First-principles data

formula; symmetry; system; functional; remark; volume [Å³ per atom]; observed
ordered LuSe₀.₈S₀.₂; #139; -; GGA-PBEsol; -; 20.9; -
metallic lithium (Li); #139; -; CHGNet 0.3.0 (machine-learned potential); doubtful; 20.6; Li (Im-3m): volume 21.63 Å³/atom (293 K, diffraction)
RbLiH2Br2Cl2; C2; -2.4% uniaxial strain along [010]; r²SCAN; -; 25.2; -
ordered InSnSb₀.₂₅As₀.₇₅; #215; -; BEEF-vdW; -; 31.6; -
TiSnTaSe₆; #156; -; r2SCAN+D3(BJ); -; 23.4; -
NbReTe₄; #59; -; rev-vdW-DF2; -; 25.7; -
ZrTa₂Fe₃; #123; no spin; HSE; -; 14.7; -
MoMnCrO₆; #149; -; r²SCAN; not the ground state; 9.9; -
MgAg₂MoSe₄; #82; -; r²SCAN; not the ground state; 26.3; -
ZnPtSn; #216; -; MACE-MPA-0 (machine-learned potential); -; 20.2; -
Nb4Ag; Fmmm; -; GGA-PBEsol; -; 17.3; -
TiAuAl; #194; +0.75% biaxial strain in the (10-10) plane; PET-OMat-S (machine-learned potential); -; 16.6; -
ZnCdTe2; P-4m2; -1.5% uniaxial strain along [110]; PET-OMat-S (machine-learned potential); -; 32.7; -
C₃H₁₂AlN; #160; -; PET-OMAD-S+D3(BJ) (machine-learned potential); -; 8.8; -
NiCu; #221; -; r2SCAN-L; -; 11.2; -
Fe4STe3; P4mm; -; rev-vdW-DF2; -; 20.1; -
VW₈; #139; -; r²SCAN; -; 15.7; -
BeMg₃S₂Se₂; #160; -; r²SCAN; -; 22.1; -
vanadium aluminum carbide MAX phase; #194; -0.8% biaxial strain in the (11-20) plane; r²SCAN; -; 11.7; -
La2Ir3GaSi4; P-4m2; -; GGA-PBEsol; -; 17.7; -
PtCo₂Ge₂; #127; -; GGA-PBEsol; -; 12.7; -
trigonal barium disilicide; -; -; SG4; -; 24.1; volume 25.20 Å³/atom (diffraction)
gallium antimonide (GaSb); #205; +1.6% biaxial strain in the (111) plane; PET-OMAD-S (machine-learned potential); -; 26.6; -
TiSe₅; #63; at 1.5 GPa; r2SCAN+D3(BJ); -; 23.1; -